r²SCAN+U predicts that monoclinic CrFeNi2O5 (space group C2/m) has a mean atomic volume of 10.1 A^3/atom.
r2SCAN predicts that orthorhombic Y2SrBaS5 (space group Cmcm) has a magnetic moment of 0.00 μ_B/atom.
r2SCAN predicts that tetragonal caesium metaborate (CsBO2) (space group I4/mcm) has a B_0 of 21 GPa.
r²SCAN+U+rVV10 gives CuFeInO4 (space group P2/m) a shear modulus G of 53 GPa and a Young's modulus E of 145 GPa.
r2SCAN gives trigonal AlHfMg (space group P3) a mean atomic volume of 19.7 A^3/atom.
r2SCAN predicts that RbInGeCl6 (space group P21/c) has a ΔE_f of -1.44 eV atom⁻¹.
r²SCAN+U+rVV10 gives LaFeSnO5 (space group C2/m) a mean atomic volume of 13.1 A^3/atom.
r2SCAN predicts that tetragonal CrV3Zr4As4 (space group P4/mmm) has a magnetic moment of 0.00 μ_B/atom.
r2SCAN predicts that tetragonal PtMn2Ge (space group P4/mmm) has a shear modulus G of 54 GPa and a Young's modulus E of 142 GPa.
r2SCAN gives cubic MnMo3(110) (space group Fm-3m) a workfunction of 4.54 eV.
AFQMC on the volume (with the RPA's size correction and r²SCAN's curve) predicts that orthorhombic beryllium silicon nitride (BeSiN2) (space group Pmc21) has an AFQMC equilibrium volume of 8.35 A^3/atom and an auxiliary-field QMC bulk modulus B of 238 GPa. In the lab, BeSiN2 (Pna21) shows a volume of 8.36 Å³/atom (diffraction).
r²SCAN+U predicts that tetragonal W2Nb2Cr5O18 (space group P42nm) has a density of 6.35 g/cm³ and a signed distance to the hull of all other phases (positive above) of 15 meV atom⁻¹.